First-principles data

compound & space group & system & functional & result & experiment \\
\hline
Zn₂HgCdS₄ & Cm & at 2 GPa & DD-r2SCANH & calculated Eg (direct) 2.458 eV & - \\
Zn₅MgS₃Se₃ & P3m1 & +2.4% biaxial strain in the (0001) plane & r2SCAN+D3(BJ)-ATM & calculated Eg (direct) 2.181 eV & - \\
HP-Bi₂O₃ & P31c & - & evGW@r2SCAN & calculated Eg (direct) 2.566 eV & Bi2O3 (β, tetragonal, P-421c): band gap 2.58 eV \\
Cd₃SeTe₂ & P3m1 & - & GGA-PBEsol & calculated Eg (direct) 0.240 eV & - \\
Sn₃Ca₂O₈ & C2/m & -1% uniaxial strain along [010] & r²SCAN & calculated Eg (direct) 3.606 eV & - \\
In₄GeO₈ & C2/m & - & r2SCANh & calculated Eg (direct) 2.778 eV & - \\
Pb4SnSe2Te3 & R3m & - & TM & calculated Eg (direct) 0.469 eV & - \\
zircon-type LuPO₄ & I4₁/amd & - & TASK & calculated Eg (direct) 8.587 eV & band gap 8.3 eV \\
MgGeN₂ & R3̄m & -3% biaxial strain in the (10-10) plane & HSE & calculated Eg (direct) 4.634 eV & MgGeN2 (Pna21): band gap 4.28 eV (film, optical transmittance) \\
ZrIn₂MgN₄ & I4̄2m & - & HSE12 & calculated Eg (direct) 3.392 eV; directionally averaged hole effective mass (harmonic mean) 1.491 m_0; GH 55.27 GPa; Hill-averaged Young's modulus 146.9 GPa; elastic tensor component C11 183.4 GPa; elastic tensor component C12 124.3 GPa & - \\
SnK₂BrI₃ & Immm & - & GW (G0W0 from HSE06) & calculated Eg (direct) 1.994 eV & - \\
NbCsS₂ & P6̄m2 & - & GW (G0W0 from HSE06) & calculated Eg (direct) 1.455 eV & - \\
Mg₃LiRbO₄ & Cm & - & HISS & calculated Eg (direct) 6.215 eV; GH 51.97 GPa; Hill-averaged Young's modulus 130.1 GPa; Hill-averaged Poisson ratio 0.252; longitudinal acoustic velocity (polycrystalline average) 6.808 km s⁻¹; transverse sound velocity vt of the polycrystalline aggregate 3.920 km s⁻¹ & - \\
Sn₂HfS₄Se₂ & Cm & +2.4% biaxial strain in the (001) plane, other dimensions held & PBEsol0 & calculated Eg (direct) 2.051 eV & - \\
CaLiAs & P6₃/mmc & - & HSE & calculated Eg (direct) 2.202 eV & - \\
HgCd₅STe₅ & P3m1 & - & HSE & calculated Eg (direct) 0.854 eV & - \\
stannite Cu2CdSnS4 & I-42m & +2.4% uniaxial strain along [001] & HSE & calculated Eg (direct) 1.202 eV; ΔE vs. the undeformed cell 1.694 meV/atom; longitudinal stress in uniaxial tension (+) or compression (−) 1.080 GPa & unstrained Cu2CdSnS4 (tetragonal, I-42m): band gap 1.38 eV \\
hexagonal LiO & - & -1.5% uniaxial strain along [11-20], other dimensions held & HSE & calculated Eg (direct) 4.208 eV & unstrained LiO (P63/mmc): optical gap 3.0 eV (powder, 295 K, UV/Vis diffuse reflectance) \\
Al₂GaN₃ & P3̄m1 & +1.2% shear strain between [0001] and [1-100] & DD-r2SCANH & calculated Eg (direct) 6.042 eV & Al2GaN3 (alloy, P63mc): band gap 4.87 eV (film, optical transmittance and reflectance) \\
SnO2 & I-42d & - & GGA-PBEsol & calculated Eg (direct) 2.321 eV & SnO2 (rutile, P42/mnm): band gap 3.7 eV (0 K) \\
GeSeH₂ & Cm & - & DD-RSH-CAM & calculated Eg (direct) 3.700 eV & - \\
NbTaAu₂Ag₄S₈ & P4̄m2 & - & HSE & calculated Eg (direct) 2.404 eV & - \\
CaWO4 & I41/a & at 12 GPa & r2SCANh & calculated Eg (direct) 5.357 eV & - \\
scheelite-type LuVO4 & I41/a & +1% biaxial strain in the (110) plane, other dimensions held & r²SCAN & calculated Eg (direct) 2.914 eV & unstrained LuVO4 (I41/amd): band gap 3.8 eV (single crystal) \\
LiNbO3-type MgTiO3 & R3c & +1% uniaxial strain along [11-20] & HSE & calculated Eg (direct) 5.299 eV & unstrained MgTiO3 (R-3): band gap 3.7 eV (298 K) \\
SnPb₃Te₄ & P4/mmm & - & r²SCAN & calculated Eg (direct) 0.592 eV & - \\
MoSeTe & R3m & -1.5% biaxial strain in the (0001) plane & r2SCAN+rVV10 & calculated Eg (direct) 1.518 eV & - \\
CsBrF₂ & R3̄m & - & DD-RSH-CAM & calculated Eg (direct) 8.373 eV & - \\
Zn₃CdSe₄ & R3m & -1.2% biaxial strain in the (11-20) plane & GW (G0W0 from r2SCAN) & calculated Eg (direct) 2.025 eV & Zn3CdSe4 (alloy, F-43m): band gap 2.46 eV (film, 15 K, photoluminescence) \\
ZrMg₂O₄ & C2/m & - & GW (G0W0 from r2SCAN) & calculated Eg (direct) 6.121 eV & - \\
ZnS & P3m1 & - & PBEsol+D3 & calculated Eg (direct) 2.031 eV & ZnS (sphalerite, F-43m): band gap 3.7 eV (0 K) \\
BiSb3STe5 & R3m & - & HSE & calculated Eg (direct) 0.603 eV; directionally averaged hole effective mass (harmonic mean) 0.302 m_0 & - \\